1. Fe₄CoB₂As [No. 140]: PBE unit-cell edge length a 5.454 Å, c 10.75 Å
2. Eu₃Ga₂P₄ [No. 15]: PBE+U unit-cell edge length a 13.11 Å, cell length b 10.19 Å, c 6.637 Å, cell angle beta (conventional cell) 90.20 ° [observed: a = 13.024, b = 10.117, c = 6.558 Å (90 K, X-ray diffraction, on the paper's own axes)]
3. WMoO₅ [No. 38], ε_biax = -1% in the (100) plane: PBE unit-cell edge length a 3.815 Å, cell length b 3.740 Å, c 12.95 Å, crystallographic density Dx 6.468 g/cc, average nearest-neighbor distance 1.900 Å, shortest Mo–neighbor distance in the first coordination shell 1.884 Å
4. MnFe₂Co₂Ni₇ [No. 38], ε_biax = -3.6% in the (001) plane: PBEsol unit-cell edge length a 3.412 Å, cell length b 4.726 Å, c 15.10 Å, crystallographic density Dx 9.483 g/cc, average nearest-neighbor distance 2.359 Å, shortest Fe–neighbor distance in the first coordination shell 2.363 Å
5. Ni3IrGe2Si2 [I4mm]: PBE unit-cell edge length a 4.631 Å, c 9.810 Å, crystallographic density Dx 8.993 g/cc, average nearest-neighbor distance 2.430 Å, shortest Si–neighbor distance in the first coordination shell 2.443 Å, largest Si–ligand distance in the first coordination shell 2.467 Å
6. TaVS₅ [No. 10], at a pressure of 4 GPa: PBEsol unit-cell edge length a 4.530 Å, cell length b 3.934 Å, c 14.58 Å, crystallographic density Dx 5.020 g/cc, average nearest-neighbor distance 2.280 Å, shortest V–neighbor distance in the first coordination shell 2.191 Å
7. In2GaAlS6 [R3], R3 order with 25% unlike pairs: PBEsol unit-cell edge length a 6.306 Å, c 17.12 Å, crystallographic density Dx 4.384 g/cc, average nearest-neighbor distance 2.431 Å
8. MgCdHgTe3 [P3m1]: PBEsol unit-cell edge length a 4.593 Å, c 11.19 Å, crystallographic density Dx 5.850 g/cc, average nearest-neighbor distance 2.803 Å